According to DFT-PBEsol, Sn$_2$Ge$_3$Si$_7$ (Cm, no. 8) has a volume per atom of 23 Å^3/atom.
At the EAM (force field) level, FePtPd$_2$ (Fm$\bar{3}$m, no. 225) (8 GPa) shows a volume per atom of 13 Å^3/atom.
According to MACE-MPA-0 (machine-learned potential), AlBN$_2$ (P3m1, no. 156) has a volume per atom of 8 Å^3/atom.
According to DFT-PBE, ZrTiN$_2$ (P$\bar{6}$m2, no. 187) has a volume per atom of 11 Å^3/atom.
When unstrained Sc3CoC4 (Immm) is measured, the volume is 11.11 Å³/atom (293 K, diffraction). According to PET-MAD-S 1.6 (machine-learned potential), Sc3CoC4 (Immm) (-2% biaxial strain in the (001) plane) has a volume per atom of 11 Å^3/atom.
As measured, unstrained VNi2 (Immm) has a volume of 11.57 Å³/atom (diffraction). According to DFT (LDA), MoPt2-type VNi$_2$ (biaxially strained by -0.5% in the (100) plane) has a volume per atom of 11 Å^3/atom.
At the PET-OMat-S (machine-learned potential) level, GeSi$_4$C$_5$ (R3m, no. 160) shows a volume per atom of 11 Å^3/atom.
According to PET-OMat-S (machine-learned potential), Fe$_2$CoNi (P4/mmm, no. 123) has a volume per atom of 11 Å^3/atom.
Measurements on unstrained WSi2 (I4/mmm) find a volume of 13.48 Å³/atom (diffraction). According to DFT-PBEsol, tetragonal tungsten disilicide (+1% [001] uniaxial strain) has a volume per atom of 13 Å^3/atom.
According to PBE+U, Cd$_2$Ni$_2$OF$_6$ (Fd$\bar{3}$m, no. 227) has a volume per atom of 13 Å^3/atom.
Experiment gives VC (Fm-3m) at ambient pressure a volume of 9.14 Å³/atom (diffraction). According to PET-MAD-S 1.6 (machine-learned potential), rock salt vanadium monocarbide (10 GPa) has a volume per atom of 9 Å^3/atom.
According to DFT-PBE, Sr$_2$HfSnO$_6$ (C2/m, no. 12) has a volume per atom of 14 Å^3/atom.
Experiment gives La (Fm-3m) a volume of 37.13 Å³/atom (diffraction). At the SCAN level, La (lanthanum) (Im$\bar{3}$m, no. 229) shows a volume per atom of 38 Å^3/atom.
According to PBEsol+D3, MgSnO$_2$ (P4mm, no. 99) (2 GPa) has a volume per atom of 16 Å^3/atom.
According to MACE-MPA-0+D3(BJ) (machine-learned potential), LiCuAg$_6$O$_4$ (C2, no. 5) (biaxially strained by -1% in the (010) plane) (remark: doubtful) has a volume per atom of 14 Å^3/atom.
In the lab, unstrained PbZrO3 (Amm2) shows a volume of 14.36 Å³/atom (diffraction). At the PET-OMat-S (machine-learned potential) level, PbZrO3 (Amm2) (+1.6% biaxial strain in the (010) plane) shows a volume per atom of 15 Å^3/atom.